Computed values

## HfZrTi2N4 [R-3m], Ta substituting for Hf, 1 in 4
GGA-PBEsol results
density of states within about 0.4 eV of the Fermi energy: 0.379 states/eV per atom

## orthorhombic In<sub>7</sub>AlP<sub>8</sub> [Fmm2], point defect O<sub>i</sub><sup>0</sup>, 32-atom cell, from the pure elements
r²SCAN results
formation energy E<sub>f</sub>: -2.24 eV

## tetragonal Cs<sub>4</sub>SrCaMg<sub>2</sub>Bi<sub>4</sub> [I-42m]
GGA-PBEsol results
average volume per atom: 41.5 Å³ per atom

## cubic Nb<sub>2</sub>VMo [F-43m], point defect Zr<sub>V</sub>, 1 in 8
HSE06 results
substitutional energy: 0.67 eV

## ZrCo<sub>2</sub>Ni<sub>4</sub>, film with its surfaces parallel to the (101) planes, about 11 Å thick (on the ordered crystal's own axes), with Pt for the outermost Ni
HSE06 results
density of states within about 0.2 eV of the Fermi energy: 0.350 states/eV per atom
spin polarization near the Fermi level: -26.17 %
maximum local spin moment: 2.290 μB

## RbKSr2Bi2 [P4mm]
r²SCAN results
harmonic mean of the directional hole effective masses: 0.894 m₀

## (100) tetragonal RuIr<sub>4</sub> surface [I4/m], 15.1 Å film
LDA (VWN) results
density of states within about 0.2 eV of the Fermi energy: 1.120 states/eV per atom

## tetragonal CuZn<sub>2</sub>Al [I4/mmm]
GGA-PBEsol results
remark: without LO-TO splitting
highest phonon wavenumber at q = 0 (without LO–TO splitting): 284 1/cm

## chalcopyrite zinc silicon diphosphide [I-42d]
DD-RSH-CAM results
theoretical maximum bandgap in the neighbourhood of the Fermi energy: 1.961 eV
theoretical energy separation between the highest filled and lowest empty states: 1.961 eV
measured: band gap = 2.15 eV (chalcopyrite, single crystal, 77 K, pseudodirect, lowest of three valence bands, polarized optical absorption)

## quadruple perovskite CaPd<sub>3</sub>V<sub>4</sub>O<sub>12</sub>
GGA-PBEsol results
density of states within about 0.4 eV of the Fermi energy: 0.484 states/eV per atom
spin polarization near the Fermi level: 45.21 %
maximum local spin moment: 0.814 μB

## SnGe2 [I-4m2], Al substituting for Ge (next to 4 Sn), 1 in 20
r²SCAN results
density of states within about 0.4 eV of the Fermi energy: 0.148 states/eV per atom

## (100) CrB-type YGe surface, 8.5 Å film
optPBE-vdW results
density of states within about 0.2 eV of the Fermi energy: 0.904 states/eV per atom

## rhombohedral Y<sub>8</sub>AsP<sub>3</sub>Te<sub>4</sub> [R-3m], point defect Lu<sub>Y</sub> (next to 1 As, 2 P and 3 Te), 1 in 16
r²SCAN results
density of states within about 0.4 eV of the Fermi energy: 0.346 states/eV per atom

## rhombohedral FeCuSbAsO<sub>6</sub> [R3]
GGA-PBEsol results
ρ<sub>calc</sub>: 5.854 g/cm³
avg. NN distance r<sub>NN</sub>: 1.896 angstrom
lattice parameter along the a axis: 5.385 angstrom
cell parameter along the c axis: 13.96 angstrom
mean interatomic distance between arsenic and its 3 nearest neighbouring atoms: 1.878 angstrom
mean interatomic distance between antimony and its 3 nearest neighbouring atoms: 2.130 angstrom

## tetragonal BaAgIn<sub>6</sub> [P4/mmm], point defect Pd<sub>Ag</sub>, 1 in 4
r2SCAN+D3(BJ)-ATM results
density of states within about 0.4 eV of the Fermi energy: 0.321 states/eV per atom

## (0001) rhombohedral VMo<sub>4</sub> surface [R-3m], 8.9 Å film
mBEEF results
work function: 3.95 eV

## tetragonal MnFe<sub>2</sub>B [I-4]
r²SCAN results
theoretical E<sub>g</sub>: 0.00 eV

## trigonal dimanganese nitride [P-31m], point defect C<sub>N</sub> (site 1 of 2), 1 in 9
r²SCAN results
density of states within about 0.4 eV of the Fermi energy: 0.501 states/eV per atom
spin polarization near the Fermi level: -6.77 %
net spin magnetisation per cell: 45.38 μB
maximum local spin moment: 2.540 μB

## AlB2-type chromium diboride
r²SCAN results
density of states within about 0.2 eV of the Fermi energy: 0.428 states/eV per atom
average electron speed at the Fermi level: 3.500 10⁵ m/s
spin polarization near the Fermi level: 62.17 %
maximum local spin moment: 2.018 μB
measured: ordered moment = 0.5 μB (hexagonal C32 (AlB2-type), single crystal, for Cr, neutron scattering)

## Rh2Pd3 [R-3m]
optB88-vdW results
density of states within about 0.2 eV of the Fermi energy: 1.754 states/eV per atom

## hexagonal Cu<sub>12</sub>InGaSn<sub>2</sub> [P-6m2]
AM05 results
remark: doubtful: it includes the strain energy of another functional's geometry
mixing energy relative to Cu<sub>6</sub>InSn and Cu<sub>6</sub>GaSn in the P-6m2 structure: 3.215 meV/atom

## Zr3TiNb2Sb2 [I4mm]
PET-OMat-S (machine-learned potential) results
average volume per atom: 20.6 Å³ per atom

## orthorhombic Mn<sub>2</sub>ZrWO<sub>8</sub> [Cmmm]
HSE06 results
remark: not the ground state
heat of formation: -2.34 eV atom⁻¹

## (100) orthorhombic strontium dioxide surface [Cmcm], 7.7 Å film
r2SCAN+D3(BJ) results
EA: 1.35 eV

## Ba4Cd4P4BrCl3 [R3m]
PET-MAD-S 1.6+D3(BJ) (machine-learned potential) results
C<sub>44</sub>: 2.86 GPa
Γ-point frequency of the computational cell's topmost phonon branch: 288.0 1/cm
mixing energy relative to BaCdPCl and BaCdPBr in the R3m structure: 1.172 meV/atom
isotropic Poisson ratio (VRH): 0.363

## MgScIr4Ga2 [P4/mmm], neutral Ir-on-Ga antisite (site 1 of 2), 32-atom cell
HSE06 results
density of states within about 0.4 eV of the Fermi energy: 0.206 states/eV per atom

## (110) zinc blende lithium chloride surface, 7.7 Å film
LDA results
theoretical smallest valence-to-conduction band gap at the same k-point: 5.759 eV
measured: bulk LiCl (rock salt, Fm-3m): band gap = 9.4 eV (mostly low-temperature values)

## trigonal Mg<sub>3</sub>La<sub>3</sub>AuIn<sub>2</sub> [P31m], point defect Mg<sub>In</sub><sup>0</sup>, 27-atom cell
GGA-PBEsol results
density of states within about 0.4 eV of the Fermi energy: 0.861 states/eV per atom

## Sc6P2S3O [P-1], Se substituting for P, 1 in 6
PET-MAD-S 1.6 (machine-learned potential) results
substitutional energy: 0.05 eV

## tetragonal Sc<sub>2</sub>HfPt<sub>9</sub> [P4/mmm], point defect v<sub>Sc</sub><sup>0</sup>, 24-atom cell
SCAN results
density of states within about 0.4 eV of the Fermi energy: 0.616 states/eV per atom

## tetragonal LaBCO [P4mm], point defect Cl<sub>O</sub> (site 3 of 4), 1 in 28
r²SCAN results
lattice parameter along the a axis: 3.990 angstrom
cell parameter along the c axis: 11.55 angstrom
mean dopant–neighbour distance over the 2 closest atoms: 2.175 angstrom
relative change in volume per atom: 2.799 %

## (100) orthorhombic Si<sub>2</sub>GeSn surface [Ama2], 12.1 Å film, hydrogen-capped
HSE06 results
theoretical smallest valence-to-conduction band gap at the same k-point: 1.254 eV